First-principles data

| formula | symmetry | system | observed | method | remark | result |
|---|---|---|---|---|---|---|
| NiHgF<sub>6</sub> | R-3 | Cd substituting for Hg (Cd<sub>Hg</sub>), 1 out of 4 | - | rMGGAC | - | computed width of the largest electronic gap close to E<sub>F</sub> 1.911 eV; computed energy separation between the highest filled and lowest empty states 1.911 eV |
| BaHfN<sub>2</sub> | P4/nmm | Ge substituting for N (Ge<sub>N</sub>) (6-fold site), 1 out of 16 | undoped BaHfN2 (P4/nmm): band gap = 2.17 eV (polycrystal, optical absorption edge) | HSE06 hybrid DFT | doubtful: a hybrid seldom loses a moment, so this one has probably kept a false state from its start | computed width of the largest electronic gap close to E<sub>F</sub> 0.988 eV; computed energy separation between the highest filled and lowest empty states 0.000 eV; total magnetization of the cell 0.000 μ_B; largest local spin magnetic moment μ<sub>spin</sub> 0.000 μ_B |